Computed values

Compound & Symmetry & System & Theory & Volume [Å³ per atom] & observed \\
\hline
zinc-blende CdTe & No. 216 & ε_biax = +0.5% in the (001) plane & PBE & 36 & unstrained CdTe (F-43m): volume 34.01 Å³/atom (diffraction) \\